- In1 Na1 Si1 (P4/nmm): LDA bulk modulus B_0 38 GPa
- Pt2 Ta5 Zr1 (P-4m2): PBEsol N(E) within ~0.2 eV of E_F 0.726 states/eV per atom, polycrystalline shear modulus in the Voigt-Reuss-Hill approximation 105.3 GPa, VRH Young's modulus 273.6 GPa, elastic stiffness c11 449.2 GPa, elastic stiffness c12 123.5 GPa, elastic stiffness c13 117.4 GPa
- Cd2 Hg1 Te6 Zn3 (P3m1): PBEsol E_f -0.33 eV/atom
- Sr2CuO2Br (R-3m): LDA calculated direct gap E_g,dir 2.523 eV
- Ag2 Pt2 Zn1 (I4/mmm): PBEsol cell volume per atom 15.2 Å3/atom
- Ba1 K1 O6 Sc2 (P4/mmm): OFR2 cell volume per atom 14.3 Å3/atom
- B2 Ga3 P5 (Imm2): PET-MAD-S 1.6+D3(BJ) (machine-learned potential) Debye temperature from elastic constants 582.4 K
- S2 Se1 Y2 (R-3m): rVV10 frequency of the highest optical mode at Γ in the computed cell 290.0 cm^-1
- Cd2 Pb1 S1 Se2 (Cm): MS1 (remark: doubtful) harmonic mean of the directional hole effective masses 1.016 m0
- Sr2Ca2Sb2S (I4/mmm): PBEsol elastic stiffness c13 14.36 GPa, elastic stiffness c33 93.52 GPa, elastic stiffness c44 18.88 GPa, VRH Poisson's ratio 0.232, aggregate compressional wave velocity V_P 4.388 km s⁻¹, shear sound speed (polycrystalline) 2.592 km s⁻¹
- anatase-type TaNO: PBEsol cell volume per atom 13.0 Å3/atom; vs experimental value: TaNO (P21/c): volume 10.76 Å³/atom (diffraction)
- Ag1 Cu1 S4 Tl2 (I-42m), +1.2% equibiaxial strain in (001): PET-MAD-S 1.6 (machine-learned potential) ΔE vs. the undeformed cell 1.023 meV/atom, average in-plane stress (σ_xx + σ_yy)/2 (tensile > 0) 0.575 GPa